Calculated properties

- TaV3Fe4P4 in Pm: rSCAN (remark: doubtful: it includes the strain energy of another functional's geometry) mixing energy relative to VFeP and TaFeP in the Pnma structure 4.565 meV atom⁻¹
- cubic SrAu4In in F-43m, No. 216, K_Sr center, 25% K substitution: r2SCAN average DOS within approximately ±0.4 eV of the Fermi level 0.487 states/eV per atom
- cubic Al12Si (001) surface in Im-3, No. 204, film thickness 7.6 Å: r2SCAN (remark: doubtful) average DOS within approximately ±0.2 eV of the Fermi level 0.352 states/eV per atom
- cubic TmPd2Sn in Fm-3m, No. 225: HSE12s calculated band gap 0.0 eV [experiment: band gap 0 eV (D0_3 (BiF3 type), a metal, no gap)]
- galena (PbS) in Fm-3m, Nb substituting for Pb, 1 in 16: LAK total spin moment m_s of the cell 3 Bohr magnetons, largest on-site spin moment 2.145 Bohr magnetons
- Sr2Cu2ZnO2S2 in I4/mmm, Cl substituting for S, 10% Cl: HSE06 calculated widest band gap in the vicinity of the Fermi level 2.112 eV, calculated E_gap (HOMO-LUMO) 0.000 eV [experiment: undoped Sr2Cu2ZnO2S2 (I4/mmm): band gap 2.7 eV]
- H2HgNBr in Pmma: rev-vdW-DF2 harmonic mean of the directional hole effective masses 0.753 m_e, shear modulus (VRH average) 9.67 GPa, E_VRH 26.30 GPa, maximum zone-centre vibrational frequency of the computational cell 3258 1/cm, ν_VRH 0.360, v_L (polycrystal) 2.736 km/s
- Mg7Zn2Al2 in C2/m, (100) surface, 10.6 Å film: HSE06 work function φ 3.7 eV